First-principles data

compound & symmetry & case & measured & theory & remark & result \\
\hline
MgHgZnS3 & Imm2 & - & - & HSE06 hybrid DFT & - & a 4.000 Å; unit-cell parameter b 4.006 Å; c lattice constant 17.04 Å; density 4.701 g/cc; mean nearest-neighbor separation 2.424 Å \\
Cl₃Si & R3̄, no. 148 & - & - & TASK & - & conduction-band effective mass 2.49 m₀ \\
brownmillerite In₂O₅Sr₂ & Ima2, no. 46 & +1.6% biaxial strain parallel to (100), zero out-of-plane strain & - & GGA-PBEsol & - & E_strain 5.311 meV atom⁻¹; average in-plane stress (σ_xx + σ_yy)/2 (tensile > 0) 3.611 GPa \\
yttrium scandium aluminum nitride (Y₆ScAlN₈) & P2/m, no. 10 & - & - & SevenNet-l3i5 (machine-learned potential) & - & B_0 163 GPa \\
Ta₇Mo intermetallic & I4/mmm, no. 139 & +0.5% (001) biaxial strain & - & r2SCAN meta-GGA & - & a 4.671 Å; c lattice constant 13.06 Å; density 15.88 g/cc; mean nearest-neighbor separation 2.834 Å; shortest bond length from Ta to its first coordination sphere 2.829 Å; longest Ta–X distance (X = first-shell neighbor) 3.339 Å \\
stibivanite (Sb2VO5) & C2/c & spins ferromagnetic & - & GGA-PBEsol & - & enthalpy of formation -1.73 eV/atom \\
MoS₄Te₂W₂ & Cm, no. 8 & +1% uniaxial deformation along [010] & - & r2SCAN+D3(BJ) & - & directionally averaged hole effective mass (harmonic mean) 0.814 m₀; E_strain 1.120 meV atom⁻¹; axial stress under uniaxial loading (tensile positive) 1.822 GPa \\
As₂GaIn₅Sb₄ & Cm, no. 8 & +0.5% (010) biaxial strain & - & r2SCAN meta-GGA & - & longest As–X distance (X = first-shell neighbor) 2.711 Å; strain perpendicular to the (010) plane -0.322 % \\
Sn2STe & P4/mmm & - & - & GGA-PBEsol & - & atomic volume 27.7 Å³/atom \\
iridium boride (Ir₂B₃) & P6₃/mmc, no. 194 & cell parameters taken from Co₂B₃ & - & r2SCAN meta-GGA & - & electronic density of states near the Fermi level (within about 0.2 eV) 0.203 states/eV per atom \\
monoclinic wolframite-type copper tungstate & - & - & CuWO4 (P-1): ordered moment = 0.67 μB (for Cu) & HSE12 & not the ground state & highest spin moment of any atom 0.820 μB \\
lanthanum manganese platinum arsenide (La₂MnPt₃As₄) & P4̄m2, no. 115 & spin polarisation off & - & SCAN+rVV10 & - & atomic volume 18.5 Å³/atom \\
SSe₂Sn₂Zn & Cmc2₁, no. 36 & - & - & GGA-PBEsol & - & enthalpy of formation -0.47 eV/atom \\
As₃B₂Ga₃N₃Sb & P31m, no. 157 & - & - & MACE-MPA-0 (machine-learned potential) & - & lowest ω_opt(Γ) (< 0 if imaginary) 63.47 cm-1 \\
C₄H₁₀N₂O₄ & Pccn, no. 56 & +1% (010) biaxial strain & - & HSE06+D3(BJ) & - & computed lowest direct band-gap energy E_dir 7.008 eV \\
HfNb2N & P4/nmm & - & - & HSE06 hybrid DFT & doubtful: the average over energy may be far from the value at the Fermi level itself, and can even change the other way & electronic density of states near the Fermi level (within about 0.2 eV) 0.586 states/eV per atom \\
titanium cobalt germanide (TiCo₂Ge) & P4₂/mmc, no. 131 & - & - & PBEsol+DMFT & - & computed VBM–CBM gap 0.00 eV \\
GaIn₇S₄Se₄ & P3m1, no. 156 & +0.75% uniaxial deformation along [0001] & - & r2SCAN+D3(BJ) & - & directionally averaged hole effective mass (harmonic mean) 0.354 m₀; E_strain 0.104 meV atom⁻¹; axial stress under uniaxial loading (tensile positive) 0.237 GPa \\
CoAg₂CuSn₄ intermetallic & P3m1, no. 156 & - & - & r2SCAN+rVV10 & - & enthalpy of formation 0.08 eV/atom \\
silica (SiO₂) & P2₁/c, no. 14 & -0.75% (100) biaxial strain & unstrained SiO2 (P3221): volume = 12.56 Å³/atom (diffraction) & PET-OMAD-S (machine-learned potential) & - & atomic volume 16.3 Å³/atom \\
scheelite-type YVO4 & I41/a & +1.2% biaxial strain in the (100) plane & unstrained YVO4 (I41/amd): volume = 13.28 Å³/atom (diffraction) & PET-OMat-S (machine-learned potential) & - & atomic volume 12.3 Å³/atom \\
Mg₅OSe₄ & Immm, no. 71 & - & - & MACE-MPA-0 (machine-learned potential) & - & lowest ω_opt(Γ) (< 0 if imaginary) -227.2 cm-1 \\
Al₂As₃In₂Sb & P3m1, no. 156 & - & - & GGA-PBEsol & - & atomic volume 27.0 Å³/atom \\
CdHg₄S₂Se₄Zn & Cm, no. 8 & - & - & r2SCAN0 & - & computed lowest direct band-gap energy E_dir 1.406 eV \\
Bi-IV & Cmce & -2.25% biaxial strain in the (010) plane & - & HSEsol+SOC & - & electronic density of states near the Fermi level (within about 0.2 eV) 0.454 states/eV per atom \\
AuCl3 & P21/c & at 1 GPa & - & r2SCAN+D3(BJ) & - & computed lowest direct band-gap energy E_dir 1.470 eV \\
manganese palladium indium arsenide (Mn₂Pd₄InAs) & R3̄m, no. 166 & cell parameters taken from Mn₂Pd₄InSb & - & GGA-PBEsol & - & electronic density of states near the Fermi level (within about 0.2 eV) 0.459 states/eV per atom; spin polarization near the Fermi level -22.51 %; highest spin moment of any atom 4.011 μB \\
scandium chromium carbide (ScCr₄C₄) & I4/m, no. 87 & - & - & r2SCAN meta-GGA & - & atomic volume 10.3 Å³/atom \\
rocksalt yttrium antimonide & - & cell parameters taken from USb & - & GGA-PBEsol & - & electronic density of states near the Fermi level (within about 0.2 eV) 0.149 states/eV per atom \\
FNa₂S₂V & C2/m, no. 12 & under 4 GPa pressure & - & MACE-MPA-0 (machine-learned potential) & - & atomic volume 15.5 Å³/atom \\
Au2SnSb2 & R-3m & -1.5% biaxial strain in the (0001) plane & - & r2SCAN meta-GGA & doubtful & E_strain 2.241 meV atom⁻¹ \\
tantalum cobalt nickel silicide (Ta₂Co₃NiSi₆) & R3m, no. 160 & under 9 GPa pressure & - & MS0 & - & electronic density of states near the Fermi level (within about 0.4 eV) 0.331 states/eV per atom \\